Simulation summary

According to DFT-HSE06, BeHF (I212121) (under biaxial strain of -1% in the (100) plane) has a calculated band gap of 7.95 eV.

According to PBEsol+D3, Ca2HgP2 (I4/mmm) has a calculated band gap of 0.00 eV.

According to DFT-r2SCAN, tungsten diarsenide (C2/m) (ε_[010] = +2%, uniaxial) has a calculated band gap of 0.00 eV.

According to GLLB-SC, AuBr (I41/amd) (on the lattice of AuCl) has a calculated band gap of 2.76 eV.

According to DFT-HSE06, BaVN2 (P4/nmm) has a calculated band gap of 0.00 eV.

According to r²SCAN+SOC, Ta2Se (P4/nmm) has a calculated band gap of 0.00 eV. Measurements on it find a band gap of 0 eV (a metal, no gap).

At the LAK level, Hf4AsGeN2 (P-6m2) shows a calculated band gap of 0.00 eV.

According to DFT-HSE06, Cs4TlI4Cl (I4) (-1.6% uniaxial strain along [100]) has a calculated band gap of 4.63 eV.

At the WC level, Sc4InAl (P-6m2) shows a calculated band gap of 0.00 eV.

At the DFT-HSE06 level, Sn3S2SeTe3 (R3) shows a calculated band gap of 0.00 eV.

At the GW (G0W0 from r²SCAN) level, wurtzite-derived beryllium silicon nitride shows a calculated band gap of 7.00 eV.

According to LAK, GeSSe (Cc) has a calculated band gap of 2.56 eV.

At the DFT-r2SCAN level, Ba2LaSbO6 (R-3) shows a calculated band gap of 4.91 eV.

According to PBEsol+DMFT, CoPt2Cu (Pmmm) has a calculated band gap of 0.00 eV.

According to DFT-HSE06, NiAsSe (Pmn21) has a calculated band gap of 0.00 eV.

According to HISS, Sn2GeSi (C2) (remark: doubtful) has a calculated band gap of 0.86 eV.

At the HSE12 level, HfRuNiSi2 (I-4m2) shows a calculated band gap of 0.00 eV.

At the PBEsol+D3 level, Sr2ZnBi2 (Cmc21) shows a calculated band gap of 0.00 eV.

According to DFT-PBEsol, Ti2Cr2C3 (C2/m) has a calculated band gap of 0.00 eV.

According to DFT-HSE06, WVSiN (Pmm2) has a calculated band gap of 0.00 eV.

At the DFT-HSE06 level, Ag2SiS3 (Cc) (at 4 GPa) shows a calculated band gap of 2.69 eV.

At the DD-RSH-CAM level, AlPS2Se2 (P1) shows a calculated band gap of 3.30 eV.

At the LDA (VWN) level, KRhO2 (R3m) shows a calculated band gap of 1.31 eV.

According to BLYP, IrPt3 (Pm-3m) (constrained to the IrRh3 lattice) has a calculated band gap of 0.00 eV.